Task: estimate the MACE-MPA-0 (machine-learned potential) result for CoPt (C2/m).
Answer: volume 13.5 Å³ per atom
In the lab, CoPt (P4/mmm) shows a volume of 13.34 Å³/atom (diffraction).